DFT results

* niobium pentachloride (NbCl5) [P-1, triclinic], gap: HSE06, wavelength: 589, thickness: 500: r2SCAN+rVV10 with independent particles and HSE06's gap, at 589 nm index of refraction at λ = 589 nm (if hν is below the direct bandgap) 2.25, Δn at 589 nm (for hν < direct Eg) 0.259
* LiLa2ReO6 [P21/c]: r²SCAN magnetic moment 0.0 μB/atom
* Hg3Te2Cl2 [I213, cubic]: HSE calculated band-gap energy 2.9 eV [experimental value: band gap 2.6 eV]
* AgUOsO6 [P21]: r²SCAN formation energy -1.9 eV per atom
* LiGa [P63/mmc]: r²SCAN magnetic moment 0.0 μB/atom
* VRa11O13 [Pm, monoclinic]: r2SCAN+U magnetic moment 0.0 μB/atom
* AgF4 [Im-3m, cubic]: GGA-PBE ρ 3.29 g/cm³, decomposition energy (negative if stable) 51 meV/atom, cohesive energy of the solid 2.20 eV per atom, total density of states (TDOS) at EF 1.00 per eV per atom
* Sn3Pt3Sc2 [P63/mcm, hexagonal]: GGA-PBE magnetic moment 0.0 μB/atom